* C₁₄H₁₆Cl₂N₂O₆ (space group P-1, no. 2), at 4 GPa: rVV10 (remark: doubtful: the cell isn't fully relaxed) cell volume per atom 8.1 Å³/atom; vs experiment: C14H16Cl2N2O6 (P-1) at ambient pressure: volume = 9.91 Å³/atom (180 K, diffraction)
* AsF₃ (trifluoroarsine) (space group Ama2, no. 40): r²SCAN+D3(BJ) cell volume per atom 15.8 Å³/atom
* Al5Ga3N8 (space group C222), -1.5% uniaxial strain along [100]: PET-MAD-S 1.6 (machine-learned potential) cell volume per atom 8.6 Å³/atom
* HfTiCr4 (space group Pmma), -4.5% uniaxial strain along [100]: PET-OMat-S (machine-learned potential) cell volume per atom 13.9 Å³/atom
* ZrNi2In5 (space group I4/mmm): SOGGA cell volume per atom 18.1 Å³/atom
* Ti3Co7 (space group C2/m), at 2.5 GPa: DFT-r2SCAN cell volume per atom 11.3 Å³/atom
* Ir₃Te₂ (space group R32, no. 155): mBEEF cell volume per atom 19.3 Å³/atom
* TiMo₃S₂Te₆ (space group P3m1, no. 156), at 1.5 GPa: r²SCAN+rVV10 cell volume per atom 23.1 Å³/atom
* BeCu4S5 (space group R3m), +0.5% biaxial strain in the (11-20) plane: DFT-r2SCAN cell volume per atom 16.7 Å³/atom
* BaCdPF (space group P4/nmm, no. 129): DFT-PBEsol cell volume per atom 21.6 Å³/atom
* Ta6MoW4Ir (space group Imm2): DFT-r2SCAN cell volume per atom 16.6 Å³/atom
* Ru₅Al₆ (space group Immm, no. 71): PET-OMat-S (machine-learned potential) cell volume per atom 14.6 Å³/atom